PBEsol run on rock-salt LaSe (space group Fm-3m) (remark: without LO-TO splitting) finished: ω_max(Γ) = 188 cm-1
PBEsol run on rock-salt TiC (space group Fm-3m), +1.6% biaxial strain in the (110) plane (remark: without LO-TO splitting) finished: ω_max(Γ) = 541 cm-1
PBEsol run on indium(II) telluride (InTe) (space group Fm-3m), at a pressure of 1.5 GPa (remark: without LO-TO splitting) finished: ω_max(Γ) = 98 cm-1
r²SCAN run on TaW3 (space group Pm-3m) (remark: without LO-TO splitting) finished: ω_max(Γ) = 198 cm-1
LDA run on TiCuIrAl (space group F-43m) (remark: without LO-TO splitting) finished: ω_max(Γ) = 311 cm-1
PBEsol run on tetragonal yttrium dicarbide (remark: without LO-TO splitting) finished: ω_max(Γ) = 1647 cm-1
EAM (force field) run on Ti3W3Al2 (space group R32) (remark: without LO-TO splitting) finished: ω_max(Γ) = 361 cm-1
PBEsol run on Ba2CaN2 (space group I4/mmm) (remark: without LO-TO splitting) finished: ω_max(Γ) = 405 cm-1
r²SCAN run on Mo2RhAl5 (space group P4/mmm) (remark: without LO-TO splitting) finished: ω_max(Γ) = 375 cm-1
PBEsol run on zinc-blende CdSe (space group F-43m) (remark: without LO-TO splitting) finished: ω_max(Γ) = 168 cm-1 [lab value: zone-centre TO phonon 169 cm⁻¹ (zincblende, 300 K)]
PBEsol run on NiCu3 (space group Pm-3m) (remark: without LO-TO splitting) finished: ω_max(Γ) = 278 cm-1
PBEsol run on B2 YZn (space group Pm-3m), +3% uniaxial strain along [001], other dimensions held (remark: without LO-TO splitting) finished: ω_max(Γ) = 140 cm-1
PBEsol run on dipotassium monosulfide (K2S) (space group Fm-3m) (remark: without LO-TO splitting) finished: ω_max(Γ) = 166 cm-1
PET-OMAD-S (machine-learned potential) run on MgAgP (space group F-43m) (remark: without LO-TO splitting) finished: ω_max(Γ) = 221 cm-1
PBE run on antifluorite dilithium sulfide (remark: without LO-TO splitting) finished: ω_max(Γ) = 372 cm-1 [lab value: highest zone-centre phonon 373 cm⁻¹ (powder, Raman spectroscopy)]
PBE run on lithium fluoride (LiF) (space group Fm-3m), at a pressure of 15 GPa (remark: without LO-TO splitting) finished: ω_max(Γ) = 406 cm-1 [lab value: LiF (Fm-3m) at ambient pressure: highest zone-centre phonon 305.2 cm⁻¹]
PBEsol run on caesium hexachloroplumbate(IV) (Cs2PbCl6) (space group Fm-3m), under biaxial strain of -2.4% in the (001) plane (remark: without LO-TO splitting) finished: ω_max(Γ) = 265 cm-1
PBE run on CaPb3 (space group Pm-3m), on the lattice of LaPb3 (remark: without LO-TO splitting) finished: ω_max(Γ) = 141 cm-1
r²SCAN run on alpha-titanium (space group P63/mmc) (remark: without LO-TO splitting) finished: ω_max(Γ) = 168 cm-1
PBEsol run on rock-salt calcium monoselenide (space group Fm-3m) (remark: without LO-TO splitting) finished: ω_max(Γ) = 182 cm-1 [lab value: highest zone-centre phonon 168 cm⁻¹ (single crystal, infrared reflection)]
PBEsol run on TiNbSiGe (space group Cmm2) (remark: without LO-TO splitting) finished: ω_max(Γ) = 383 cm-1
PET-MAD-S 1.6 (machine-learned potential) run on HfNb3N4 (space group P-6m2) (remark: without LO-TO splitting) finished: ω_max(Γ) = 680 cm-1
PBEsol run on 3C-carborundum (space group F-43m) (remark: without LO-TO splitting) finished: ω_max(Γ) = 788 cm-1 [lab value: highest zone-centre phonon 797.5 cm⁻¹ (3C (zinc blende), 292 K, FTIR reflectance)]
PET-OMAD-S (machine-learned potential) run on ZrCu2Zn (space group Fm-3m) (remark: without LO-TO splitting) finished: ω_max(Γ) = 224 cm-1
PET-MAD-S 1.6 (machine-learned potential) run on marcasite-type ruthenium diarsenide, under biaxial strain of +2% in the (001) plane (remark: without LO-TO splitting) finished: ω_max(Γ) = 289 cm-1
r²SCAN run on NiAs-type scandium monotelluride, -1.2% [0001] uniaxial strain (remark: without LO-TO splitting) finished: ω_max(Γ) = 208 cm-1
LDA run on CsCl-type CaPd (remark: without LO-TO splitting) finished: ω_max(Γ) = 168 cm-1
PET-OMAD-S (machine-learned potential) run on BaMg2Sb2 (space group P-3m1) (remark: without LO-TO splitting) finished: ω_max(Γ) = 230 cm-1
r²SCAN run on antiperovskite Ti3InC (space group Pm-3m), on the lattice of Ti3AlC (remark: without LO-TO splitting) finished: ω_max(Γ) = 691 cm-1
PBEsol run on zinc-blende mercury(II) selenide (remark: without LO-TO splitting) finished: ω_max(Γ) = 125 cm-1 [lab value: highest zone-centre phonon 133 cm⁻¹ (90 K, Raman scattering)]
PBEsol run on AgNi2Sn (space group Fm-3m) (remark: without LO-TO splitting) finished: ω_max(Γ) = 211 cm-1
PBEsol run on InGaP2 (space group P4/mmm) (remark: without LO-TO splitting) finished: ω_max(Γ) = 297 cm-1 [lab value: InGaP2 (alloy, F-43m): highest zone-centre phonon 372 cm⁻¹ (infrared transmission)]